First-principles data

We ran r²SCAN on Hf6ZrN7 (C2/m) (+1.6% biaxial strain in the (001) plane) and found that its calculated band-gap energy is 0.00 eV.
We ran GGA-PBEsol on Ir2Ni2GeSi (P-6m2) and found that its calculated band-gap energy is 0.00 eV.
We ran PW91 on In2GaAlN4 (Aem2) and found that its calculated band-gap energy is 0.83 eV.
When a sheet of Pt2SSe3 (+4.8% biaxial strain in its plane) is calculated with GFN1-xTB (tight binding), the calculated band-gap energy is 0.81 eV.
We ran HSE06+D3(BJ)-ATM on 3R-indium(II) selenide (uniaxially strained by +1.6% along [11-20]) and found that its calculated band-gap energy is 0.89 eV. In experiments on unstrained InSe (R3m), the band gap is 1.35 eV (at an unstated temperature, from exciton peaks in transmission).
We ran HSE03 on KBiTi2O6 (P4/mmm) (at the lattice parameters of KBiZr2O6) and found that its calculated band-gap energy is 2.59 eV. Experiment gives unstrained K0.5Bi0.5TiO3 (alloy, P4mm) an optical gap of 3.01 eV (ceramic, direct-gap Tauc plot, UV-visible Tauc plot).
When niobium oxide tribromide (C2/m) is calculated with HSE, the calculated band-gap energy is 2.20 eV.
We ran HSE06@PBE on dirhodium trisulfide (R-3c) (P = 1.5 GPa) and found that its calculated band-gap energy is 1.10 eV. Experimentally, Rh2S3 (Pbcn) at ambient pressure has a band gap of 0.8 eV (300 K, thermal activation).
When NaPt2S3 (R-3m) is calculated with GW (G0W0@PBEsol), the calculated band-gap energy is 1.72 eV.
We ran HSE on CaVAsO6 (Cm) ((001) biaxial strain, ε = -0.5%) and found that its calculated band-gap energy is 3.87 eV.
We ran HSEsol on carbon dioxide (P6_222) and found that its calculated band-gap energy is 8.68 eV.
We ran r²SCAN+rVV10 on Cd2Sn2Se3S (I4/mmm) (P = 1 GPa) and found that its calculated band-gap energy is 0.00 eV.
When ScGaN2 (R-3m) ((0001) biaxial strain, ε = +0.5%) is calculated with HSE, the calculated band-gap energy is 2.66 eV.
We ran HSE06@PBE on Ge5SiN8 (Pm) (uniaxially strained by -0.5% along [010]) and found that its calculated band-gap energy is 4.02 eV.
When Fe2CoNiB2 (Fmm2) is calculated with revPBE, the calculated band-gap energy is 0.00 eV.
We ran GGA-PBE on TaHfC2 (P-3m1) and found that its calculated band-gap energy is 0.00 eV.
We ran vdW-DF-cx on WSSe (R3m) (at 1 GPa) and found that its calculated band-gap energy is 0.82 eV. In experiments on WSSe (R3m), the optical gap is 1.77 eV (film, 1 layer, 295 K, micro-photoluminescence peak).
When zirconium(IV) oxide (Pca2_1) ((001) biaxial strain, ε = +0.5%) is calculated with HSE06@PBE, the calculated band-gap energy is 5.90 eV. Measurements on unstrained ZrO2 (phase not stated) find a band gap of 5.6 eV (nominal reported gap).
We ran r²SCAN+D3(BJ) on HfPtS4 (P2/m) (-1.5% biaxial strain in the (100) plane) and found that its calculated band-gap energy is 0.94 eV.
We ran PW91 on Cu3Bi2 (P-3m1) and found that its calculated band-gap energy is 0.00 eV.
We ran GGA-PBE on disilicon trioxide (Cmcm) and found that its calculated band-gap energy is 0.72 eV.
We ran SCAN on GeSiO4 (Pnc2) and found that its calculated band-gap energy is 4.08 eV.
When boron monophosphide (P-6m2) is calculated with optB88-vdW, the calculated band-gap energy is 0.74 eV. In the lab, BP (phase not stated) shows a band gap of 2.1 eV (indirect, approximate).
When Pt3Hg (Pm-3m) ((111) biaxial strain, ε = +0.8%) is calculated with GGA-PBEsol, the calculated band-gap energy is 0.00 eV.
When RuTi (Pm-3m) (at the lattice parameters of RuAl) is calculated with PBEsol+SOC, the calculated band-gap energy is 0.00 eV. In experiments on unstrained RuTi (B2, Pm-3m), the band gap is 0 eV (a metal, no gap).
We ran DFT-LDA on wurtzite boron monoarsenide and found that its calculated band-gap energy is 1.08 eV. Experimentally, BAs (zincblende, F-43m) has a band gap of 1.83 eV (single crystal, UV-Vis transmission).
When lutetium orthotantalate (P-4m2) is calculated with HSE06@PBE, the calculated band-gap energy is 4.50 eV.
We ran AM05 on AgCu (P3m1) (-0.75% biaxial strain in the (11-20) plane) and found that its calculated band-gap energy is 0.00 eV.
When cubic cadmium difluoride (+2% biaxial strain parallel to (111), zero out-of-plane strain) is calculated with PBE0@PBE, the calculated band-gap energy is 5.58 eV. Experimentally, unstrained CdF2 (Fm-3m) has a band gap of 8.0 eV (approximate).
When GaAlSb2 (P3m1) is calculated with GGA-PBE (remark: doubtful: the gap is so narrow that the bands may be crossed or inverted), the calculated band-gap energy is 0.11 eV.
We ran HSE on Al3GaAs4 (P-43m) ((111) biaxial strain, ε = -2.25%) and found that its calculated band-gap energy is 1.82 eV. In experiments on unstrained Ga0.25Al0.75As (alloy, F-43m), the band gap is 2.0 eV (300 K, indirect, Schottky barrier photoresponse).
We ran GGA-PBEsol on AuAsF4 (Cmmm) and found that its calculated band-gap energy is 0.38 eV.